Computed values

| compound | space group | case | measured | functional | remark | result |
|---|---|---|---|---|---|---|
| β-GeS2 | - | Sm replacing Ge, on the 4e position, fractional coordinates 0.17, 0.69, 0.78 | - | r²SCAN+rVV10 with HSE06 band edges | 4f levels left out | charge-state transition level (3+/1+) referenced to the VBM 0.65 eV |
| TiFe3 | P4/mmm | - | - | DFT-r2SCAN | - | universal anisotropy index A^U 0.11 |
| Cu2GaAlO4 | P-3m1 | - | CuAl0.5Ga0.5O2 (alloy, R-3m): band gap 2.84 eV (optical absorption) | GW (G0W0 from r²SCAN) | - | calculated minimum vertical gap between the valence and conduction bands 3.85 eV; Z factor at the valence band edge 0.69; quasiparticle weight at the conduction band minimum 0.76; bandgap calculated with spin–orbit coupling (SOC) 2.90 eV; calculated min. direct gap (incl. SOC) 3.84 eV |
| triclinic BaLa3Ti4O12 | P1 | - | - | r²SCAN+U | - | effective hole mass 7° away from the [110] direction 2.7 m_e; effective hole mass 5° away from the [1−10] direction 3.2 m_e; mh at 5° to the (001) plane normal 15 m_e |
| triclinic K2Mg(H2P2O7)2·2H2O | P-1 | at T = 300 K | - | DFT-r2SCAN | - | frequency at which the normalised accumulated lattice thermal conductivity for 100 nm crystallites reaches 90% 239 1/cm |
| gamma-In2Se3 | P61 | holes | - | HSE06 + spin-orbit coupling | - | maximum power factor divided by relaxation time at 300 K 5.1 ×10¹⁰ W/(m K² s); maximum power factor divided by relaxation time at 600 K 11 ×10¹⁰ W/(m K² s); maximum power factor divided by relaxation time at 900 K 14 ×10¹⁰ W/(m K² s) |
| a-Fe-Si-B (18 at.% Si and 16 at.% B, balance Fe) | - | - | - | DFT-r2SCAN | a learned potential made the glass | Young's modulus 160.653 GPa |
| rhombohedral Rb4CaCe3S8 | R-3m | - | - | r²SCAN+rVV10 | - | electric field gradient (EFG) Vzz at calcium nuclei 1.07 ×10²¹ V/m²; η of the EFG at Ca 0.00; Ca quadrupolar coupling constant CQ (absolute value) 1.05 MHz; highest Ca NQR frequency 0.225 MHz |
| monoclinic K2Au2ThSe4 | C2/m | 197Au Mössbauer spectrum | - | r²SCAN+rVV10 | - | Mössbauer quadrupole splitting of gold 1.58 mm/s; electric field gradient (EFG) Vzz at gold nuclei 14.9 ×10²¹ V/m²; η of the EFG at Au 0.04 |
| tetragonal BaMnIrP2 | I-4m2 | 193Ir Mössbauer spectrum | - | DFT-r2SCAN | - | Mössbauer quadrupole splitting of iridium 2.42 mm/s; electric field gradient (EFG) Vzz at iridium nuclei 15.7 ×10²¹ V/m²; η of the EFG at Ir 0.01 |
| rhombohedral ZnMnTe2 | R3m | - | - | r²SCAN+rVV10 | - | √⟨u_c²⟩ of Zn at 298 K 0.143 Å; root-mean-square displacement of zinc perpendicular to the c axis at 298 K 0.132 Å; √⟨u_c²⟩ of Mn at 298 K 0.132 Å; root-mean-square displacement of manganese perpendicular to the c axis at 298 K 0.144 Å; √⟨u_c²⟩ of Te at 298 K 0.125 Å; root-mean-square displacement of tellurium perpendicular to the c axis at 298 K 0.125 Å |
| monoclinic NaAsS2 | P21/c | - | - | HSE06 + spin-orbit coupling | - | intrinsic σ/τ along the most conductive axis at 900 K 6.4e-05 ×10¹⁸ per Ω m s; intrinsic conductivity per relaxation time σ/τ at 900 K along the second most conductive axis 2.2e-05 ×10¹⁸ per Ω m s; relaxation-time-normalized conductivity at 900 K (undoped, third-highest principal value) 8.2e-06 ×10¹⁸ per Ω m s |
| orthorhombic ordered CaTe0.8S0.2 | Immm | - | - | HSE06 + spin-orbit coupling | - | intrinsic carrier concentration at 900 K 2e+14 cm⁻³ |
| hcp Y | P63/mmc | - | C66 24.7 GPa (hcp, 300 K) | vdW-DF3-opt2 | - | C66 25.7 GPa |
| cubic MgCu2 | Fd-3m | - | shear modulus 36 GPa (Voigt average from measured stiffnesses), C11 125 GPa, C12 71.7 GPa | r²SCAN+rVV10 | - | G (polycrystalline average) 42.4 GPa; Young's modulus (isotropic average) 112 GPa; isotropic Poisson ratio ν 0.325; C11 151 GPa; C12 85.2 GPa; C13 85.2 GPa |
| tetragonal Li2MgPaS4 | I-4m2 | - | - | DFT-r2SCAN | - | mean Li Bader volume 3.9 Å^3; mean Mg Bader volume 6.0 Å^3; mean Pa Bader volume 19.5 Å^3; mean S Bader volume 31.3 Å^3 |
| tetragonal GeVO4 | I-4 | at T = 600 K | - | r²SCAN+U | - | κph 2.2 W/m·K; isotopically pure lattice thermal conductivity 2.2 W/m·K; lattice thermal conductivity at a crystallite size of 100 nm 2.1 W/m·K; thermal diffusivity of the lattice 1.1 mm²/s; isochoric heat capacity per unit volume 2.09 MJ/(m³ K); heat-capacity-weighted relative anharmonic linewidth (% of phonon frequency) 6.5 |
| orthorhombic Zr2CoIr | Amm2 | - | - | DFT-r2SCAN | - | electric field gradient (EFG) Vzz at iridium nuclei -23.7 ×10²¹ V/m²; η of the EFG at Ir 0.45 |
| orthorhombic HgPdRh2O6 | Cmmm | - | - | DFT-r2SCAN | - | electric field gradient (EFG) Vzz at mercury nuclei 15.2 ×10²¹ V/m²; η of the EFG at Hg 0.71; Hg quadrupolar coupling constant CQ (absolute value) 142 MHz; highest Hg NQR frequency 76.9 MHz |
| tetragonal La2AgCuO2Te2 | P-4m2 | - | - | DFT-r2SCAN | - | powder SHG coefficient 0.53 pm/V; maximum second-order NLO coefficient d for co-polarized fundamental and SH waves 0.72 pm/V; Miller's ratio 0.002 pm/V |
| In(NO3)3 | Cc | - | - | DFT-r2SCAN | - | O rms displacement from equilibrium along a, ⟨u_a²⟩^(1/2), at 298 K 0.183 Å; root-mean-square displacement of oxygen atoms along b at 298 K 0.177 Å; √⟨u_c²⟩ of O at 298 K 0.175 Å |
| tetragonal CrFeNi2 | I4/mmm | - | - | r²SCAN + spin-orbit coupling | - | magnetocrystalline anisotropy constant 0.21 MJ/m³; anisotropy energy E_ani 0.030 meV per magnetic atom |
| TbPtIn | P-62m | - | - | DFT-r2SCAN | - | electric field gradient (EFG) Vzz at indium nuclei 3.04 ×10²¹ V/m² |
| rhombohedral Li7NbO6 | R3 | W replacing Nb, optimal growth conditions for forming the defect | - | r²SCAN with HSE06 band edges | The perfect crystal gains by a distortion that a defect or a carrier set off in another calculation, so it is probably unstable at 0 K, and these numbers are for the undistorted form | ΔHf (EF = E_VBM + Eg/2) -0.55 eV |